Calculated properties

LiSrAs in Pnma
functional: HSE06+D3
mean atomic volume: 21.4 A^3/atom
experiment: volume 23.13 Å³/atom (295 K, diffraction)

KY(CO3)F2 in R3m
functional: r2SCAN
mean atomic volume: 15.1 A^3/atom

Nb3 Ru1 in Fm-3m
functional: r2SCAN
mean atomic volume: 16.6 A^3/atom

Br3 Sb4 in P-3
functional: r²SCAN+D4
mean atomic volume: 36.3 A^3/atom